compound  symmetry  experimental value  theory  longitudinal speed of sound [km/s]  transverse speed of sound [km/s]  Debye temperature [K]
BaMn2As2  I4/mmm  Debye temperature 246 K (tetragonal ThCr2Si2-type, calorimetric, low-temperature heat capacity)  PBE  3.88  2.25  263
tetragonal ZrSiS  P4/nmm, tetragonal  -  OFR2  7.36  4.44  568
MnGeO3  Pbca  Debye temperature 230 K (orthopyroxene (enstatite type), calorimetric, from heat capacity between 15.6 and 29 K); MnGeO3 (ilmenite structure, R-3): longitudinal speed of sound 6.96 km/s (polycrystal), transverse speed of sound 3.61 km/s (polycrystal)  r2SCAN+D4  5.85  3.04  441
cubic Y2O3  Ia-3, cubic  longitudinal speed of sound 6.931 km/s (polycrystal, 99.7% dense, ultrasonic), transverse speed of sound 3.67 km/s (polycrystal, 99.99% dense, ultrasonic pulse-echo), Debye temperature 465 K (cubic, single crystal)  SCAN  6.89  3.66  494
rhombohedral PtTe (platinum telluride)  R-3m, rhombohedral  -  PBE+D3  3.17  1.60  184
ε-FeSi  P213  Debye temperature 515 K (calorimetric)  RPBE  7.92  4.69  690
hexagonal VSi2  -  longitudinal speed of sound 8.757 km/s (ultrasonic), transverse speed of sound 5.535 km/s (ultrasonic), Debye temperature 665 K (calorimetric, low-temperature specific heat)  optB86b-vdW  8.95  5.64  792
rock-salt VN  Fm-3m, cubic  Debye temperature 527 K (NaCl type, 298 K, diffraction, X-ray Debye-Waller factors)  PBE  9.21  5.02  805